First-principles data

We ran WC on SrCa2NP (P4/mmm) and found that its volume is 22.1 Å³ per atom.
When tetragonal NbO8VY2 (I-4m2) is calculated with r2SCAN, the volume is 14.0 Å³ per atom.
When MgCd3S4 (P-43m) is calculated with PBEsol+D3(BJ), the calculated lowest direct band-gap energy E_dir is 1.653 eV.
We ran PBEsol on orthorhombic AsInO3 (Pna2_1) and found that its calculated lowest direct band-gap energy E_dir is 2.498 eV.
We ran optPBE-vdW on rhombohedral As2Se3 (R-3m) (under biaxial strain of +1.2% in the (0001) plane) and found that its energy difference ΔE with respect to the unstrained lattice is 2.191 meV/atom and its ⟨σ∥⟩ (tension positive) is 1.210 GPa.
When scheelite SrWO4 (I41/a) (+1.6% uniaxial strain along [110]) is calculated with r2SCAN (remark: without LO-TO splitting), the highest Γ-point phonon frequency is 931 cm⁻¹. In the lab, unstrained SrWO4 (I41/a) shows a highest zone-centre phonon of 921 cm⁻¹ (room-temperature Raman scattering).
We ran HSE06 on BaV2O6 (C2/m) and found that its volume is 17.9 Å³ per atom.
We ran HSE06+D3 on gamma-N (1 GPa) (remark: doubtful: two programs disagree under rVV10) and found that its volume is 18.1 Å³ per atom.
We ran LDA on α-Bi (under biaxial strain of +1.6% in the (11-20) plane, other dimensions fixed) and found that its density of states within about 0.2 eV of the Fermi energy is 0.101 states/eV per atom.
When rhombohedral Ga2H6Sr (R3m) is calculated with r2SCAN+D3(BJ) (remark: without LO-TO splitting), the highest Γ-point phonon frequency is 1882 cm⁻¹.
When LaLiO2 (R-3m) is calculated with rSCAN, the calculated lowest direct band-gap energy E_dir is 3.749 eV.
We ran LDA on trigonal Ga2InP3 (P3m1) (under biaxial strain of +0.8% in the (0001) plane) and found that its energy difference ΔE with respect to the unstrained lattice is 1.495 meV/atom and its ⟨σ∥⟩ (tension positive) is 1.387 GPa.